DFT results

DFT (PBE) gives a substitutional P impurity at the Te site (P_Te) in BiKTe2 in R-3m, #166 (1-in-14 doping, with -0.8% equibiaxial strain parallel to (0001)) an a of 4.560 Å, a lattice constant c of 24.98 Å, an avg. dopant–NN distance (6 neighbors) of 3.174 Å and a relative change in mean atomic volume of -0.508 %.

r2SCAN+D3(BJ) gives beta-INZr an a of 3.723 Å and a lattice constant c of 31.51 Å. In experiments on it, a = 3.718, c = 31.381 Å (single crystal, single-crystal X-ray diffraction).

r2SCAN meta-GGA gives a substitutional As impurity at the Ge site (As_Ge) in Ge2Ru2Th in I4/mmm, #139 (1 in every 10 substituted) an a of 4.279 Å, a lattice constant c of 9.950 Å, an avg. dopant–NN distance (5 neighbors) of 2.470 Å and a relative change in mean atomic volume of -0.045 %.

DFT (PBEsol) gives a substitutional Pb impurity at the Al site (Pb_Al) in AlInTe3 in R-3, #148 (1 in every 6 substituted) an a of 7.257 Å, a lattice constant c of 19.69 Å, an avg. dopant–NN distance (6 neighbors) of 3.056 Å and a relative change in mean atomic volume of 2.763 %.

DFT (PBEsol) gives Al2Cu in P-3m1 (under +2% of biaxial strain in the (0001) plane ({111} on the underlying cubic axes)) an a of 2.889 Å and a lattice constant c of 6.100 Å.

PBE+D3(BJ) predicts that Mo substituting for Bi in BiF5 in I4/m (1 in 4) has an a of 6.536 Å, a lattice constant c of 4.364 Å, an avg. dopant–NN distance (6 neighbors) of 1.841 Å and a relative change in mean atomic volume of -1.995 %.

r2SCAN+rVV10 gives ordered W0.75Mo0.25SeTe in Pm, #6 an a of 6.088 Å, a lattice parameter b of 3.387 Å and a lattice constant c of 14.34 Å.

DFT (PBEsol) gives C2SiZr in P6_3mc, #186 an a of 3.283 Å and a lattice constant c of 11.22 Å.

DFT (PBE) predicts that B4MnV in Pmmm, #47 has an a of 2.999 Å, a lattice parameter b of 3.005 Å and a lattice constant c of 5.159 Å.

DFT (PBE) gives a substitutional Hg impurity at the Ga site (Hg_Ga) (site 1 of 2) in ordered In0.5Ga0.5As in Amm2, #38 (1 in every 8 substituted) an a of 4.219 Å, a lattice parameter b of 16.93 Å, a lattice constant c of 12.05 Å, an avg. dopant–NN distance (4 neighbors) of 2.644 Å and a relative change in mean atomic volume of 1.257 %.

PBE+D3(BJ) predicts that a substitutional Bi impurity at the Sn site (Bi_Sn) (site 1 of 2) in PtS4Sn in P3m1, #156 (1 in every 6 substituted) has an a of 3.623 Å, a lattice constant c of 21.70 Å, an avg. dopant–NN distance (6 neighbors) of 2.707 Å and a relative change in mean atomic volume of 0.500 %.

r2SCAN meta-GGA predicts that HfS4Sn in Imma, #74 has an a of 7.295 Å, a lattice parameter b of 7.346 Å, a lattice constant c of 10.51 Å, a volumetric mass density of 5.018 g/cm³, an avg. NN distance rNN of 2.550 Å and a shortest interatomic contact of 2.541 Å.

DFT (PBEsol) predicts that a substitutional Ge impurity at the Sb site (Ge_Sb) in CuMnSb in I-4m2, #119 (1 in every 8 substituted) has an a of 4.230 Å, a lattice constant c of 5.845 Å, an avg. dopant–NN distance (4 neighbors) of 2.497 Å and a relative change in mean atomic volume of -1.975 %.

DFT (PBEsol) predicts that a substitutional Y impurity at the Zr site (Y_Zr) (site 2 of 2) in ordered Hf0.25Zr0.75O2 in P-4m2, #115 (1 in every 12 substituted) has an a of 3.597 Å, a lattice constant c of 10.33 Å, an avg. dopant–NN distance (4 neighbors) of 2.245 Å and a relative change in mean atomic volume of 0.927 %.

DFT (PBE) gives NTi in I4/mmm, #139 (ε_biaxial = +3%, strain plane (001)) an a of 3.093 Å and a lattice constant c of 4.199 Å.

DFT (PBE) predicts that C substituting for N (next to 2 Mo and 4 Ti) in TiMoN in I-4m2 (under +0.8% of biaxial strain in the (001) plane, 25% C) has an a of 4.280 Å, a lattice constant c of 8.135 Å, an avg. dopant–NN distance (6 neighbors) of 2.108 Å and a relative change in mean atomic volume of 2.300 %.

DFT (PBEsol) gives a (001) film of Y2Al3As2 (about 14 Å thick (on the ordered crystal's own axes)) an a of 3.809 Å, a lattice parameter b of 10.35 Å, an avg. NN distance rNN of 2.727 Å and a distance between the outermost atomic planes of 12.16 Å.

PBE+D3(BJ) gives a substitutional Cl impurity at the Se site (Cl_Se) (site 2 of 2) in Pt3S6Se2Sn in P3m1, #156 (1 in every 6 substituted) an a of 3.644 Å, a lattice constant c of 20.26 Å, an avg. dopant–NN distance (3 neighbors) of 2.514 Å and a relative change in mean atomic volume of 0.755 %.

DFT (PBE) gives Al2GaIn3N6 in Cm, #8 an a of 12.38 Å, a lattice parameter b of 3.347 Å and a lattice constant c of 8.028 Å.

DFT (PBE) predicts that a substitutional Cd impurity at the Ga site (Cd_Ga) in ordered Sc0.5Ga0.5N in R-3m, #166 (1 in every 7 substituted) has an a of 3.176 Å, a lattice constant c of 15.02 Å, an avg. dopant–NN distance (6 neighbors) of 2.332 Å and a relative change in mean atomic volume of 2.677 %.

r2SCAN meta-GGA predicts that a substitutional Cl impurity at the Se site (Cl_Se) in rock-salt PbSe (1 in every 16 substituted) has an a of 6.185 Å, an avg. dopant–NN distance (6 neighbors) of 3.185 Å and a relative change in mean atomic volume of 0.312 %.

PBE+D3(BJ) predicts that a substitutional Ta impurity at the W site (Ta_W) in NbS3TeW in P3m1, #156 (1 in every 4 substituted) has an a of 3.306 Å, a lattice constant c of 12.46 Å, an avg. dopant–NN distance (6 neighbors) of 2.468 Å and a relative change in mean atomic volume of 2.485 %.

r2SCAN meta-GGA predicts that a substitutional Cl impurity at the O site (Cl_O) (site 2 of 4) in Hf2O9Sr3Ta in P4/mmm, #123 (1 in every 18 substituted) has an a of 4.075 Å, a lattice constant c of 12.79 Å, an avg. dopant–NN distance (2 neighbors) of 2.437 Å and a relative change in mean atomic volume of 4.023 %.

DFT (PBE) gives K2TaNbO6 in Fm-3m an a of 8.054 Å.